DFT results

compound & space group & theory & bulk modulus [GPa] & expt. \\
\hline
Sr3Ti2VN6 & Pmmn & GGA-PBEsol & 127 & - \\
orthorhombic Ti3O5 & #36 & r2SCAN+U & 179 & - \\
rhombohedral Sc3HfIrPt3BiSb3 & #160 & r2SCAN meta-GGA & 128 & - \\
tetragonal LaFeGeH & #129 & GGA-PBEsol & 89 & - \\
BiFeO3 & Cc & r2SCAN meta-GGA & 73 & BiFeO3 (R3c): bulk modulus 100 GPa (powder, synchrotron XRD in a diamond anvil cell at room temperature) \\
trigonal Al2VO4 & #164 & r2SCAN+U & 210 & - \\
tetragonal SmCr2Si2 & #139 & GGA-PBEsol & 122 & - \\
orthorhombic Re2Ru3Os2Ir5 & #38 & r2SCAN meta-GGA & 387 & - \\
Fe9(OH)27·5H2O & P1 & r2SCAN+U+rVV10 & 69 & - \\
monoclinic Cr2(OH)3Cl3 & #8 & r2SCAN+U & 30 & - \\
tetragonal Cr5CoGa3 & #107 & GGA-PBEsol & 185 & - \\
monoclinic Zr4IrSi4 & #12 & r2SCAN meta-GGA & 168 & - \\
monoclinic NaFeAl4O8 & #10 & r2SCAN+U & 188 & - \\
perovskite CaFeO3 & #62 & r2SCAN meta-GGA & 176 & - \\
monoclinic Na2AuInAs2 & #11 & r2SCAN+rVV10 & 39 & - \\
CsCl-type CsAu & Pm-3m & r2SCAN meta-GGA & 14 & - \\